compound  symmetry  system  method  result  experiment
NbMoWReSe8  Pmm2, orthorhombic  -  r2SCAN+D3(BJ)  a-axis length 3.362 Å; unit-cell edge length b 12.66 Å; lattice parameter c 5.784 Å; density ρ 8.028 g cm⁻³; mean nearest-neighbor separation 2.524 Å; shortest bond length from Se to its first coordination sphere 2.500 Å  -
LuCuSSe  C2/m, monoclinic  -  DFT-PBEsol  a-axis length 13.98 Å; unit-cell edge length b 3.843 Å; lattice parameter c 6.724 Å; density ρ 7.131 g cm⁻³; mean nearest-neighbor separation 2.417 Å; β angle of the conventional unit cell 115.7 degrees  -
BaF2  P63/mmc  at 12 GPa  DFT-r2SCAN  a-axis length 4.281 Å; lattice parameter c 5.530 Å; density ρ 6.634 g cm⁻³; mean nearest-neighbor separation 2.569 Å; shortest bond length from Ba to its first coordination sphere 2.472 Å; longest Ba bond length in the first coordination shell 2.472 Å  BaF2 (Fm-3m) at ambient pressure: density 4.88 g/cm³ (single crystal)
Re3Fe2Ni2  Imm2  at 15 GPa  DFT-PBEsol  a-axis length 2.543 Å; unit-cell edge length b 3.650 Å; lattice parameter c 17.71 Å; density ρ 15.91 g cm⁻³; mean nearest-neighbor separation 2.434 Å; average distance from the Re site to its 12 nearest neighbors 2.577 Å  -
IrNi5  P-62m  +1.5% biaxial strain in the (0001) plane  DFT-PBEsol  a-axis length 4.398 Å; lattice parameter c 4.058 Å; density ρ 11.86 g cm⁻³; mean nearest-neighbor separation 2.501 Å; shortest bond length from Ni to its first coordination sphere 2.498 Å; longest Ni bond length in the first coordination shell 2.570 Å  -
Hf6CoGa2  P-62m  at 12 GPa  DFT-r2SCAN  a-axis length 7.518 Å; lattice parameter c 3.218 Å; density ρ 13.38 g cm⁻³; mean nearest-neighbor separation 2.662 Å; shortest bond length from Co to its first coordination sphere 2.488 Å; longest Co bond length in the first coordination shell 2.488 Å  -
Na5NpO6  C2/m, monoclinic  +1.5% biaxial strain in the (100) plane  DFT-r2SCAN  a-axis length 5.756 Å; unit-cell edge length b 10.09 Å; lattice parameter c 5.798 Å; density ρ 4.725 g cm⁻³; mean nearest-neighbor separation 2.172 Å; shortest bond length from O to its first coordination sphere 1.997 Å  Na5NpO6 (C2/m): a = 5.829, b = 9.996, c = 5.758 Å (298 K, powder X-ray diffraction, on the paper's own axes)
W3MoSi2  Fmm2, orthorhombic  +2% uniaxial strain along [100]  DFT-r2SCAN  a-axis length 5.001 Å; unit-cell edge length b 8.360 Å; lattice parameter c 8.366 Å; density ρ 13.36 g cm⁻³; mean nearest-neighbor separation 2.532 Å; shortest bond length from W to its first coordination sphere 2.548 Å  -
HfMoCN  P3m1, trigonal  -  DFT-r2SCAN  a-axis length 3.041 Å; lattice parameter c 11.35 Å; density ρ 10.98 g cm⁻³; mean nearest-neighbor separation 2.223 Å  -
PNO2F6  C2/m, monoclinic  at 2 GPa  HSE06+D3  a-axis length 8.462 Å; unit-cell edge length b 5.544 Å; lattice parameter c 4.787 Å; density ρ 2.825 g cm⁻³; mean nearest-neighbor separation 1.463 Å; shortest bond length from O to its first coordination sphere 1.122 Å  -
LiSb3O4Br2  Amm2, orthorhombic  +2% biaxial strain in the (100) plane  DFT-HSE06  a-axis length 5.310 Å; unit-cell edge length b 5.443 Å; lattice parameter c 12.63 Å; density ρ 5.423 g cm⁻³; mean nearest-neighbor separation 2.350 Å; shortest bond length from Br to its first coordination sphere 3.222 Å  -
InGaBi2  I-42d, tetragonal  +2.4% biaxial strain in the (001) plane  DFT-r2SCAN  a-axis length 6.722 Å; lattice parameter c 12.71 Å; density ρ 6.970 g cm⁻³; mean nearest-neighbor separation 2.819 Å; shortest bond length from Ga to its first coordination sphere 2.776 Å; longest Ga bond length in the first coordination shell 2.776 Å  -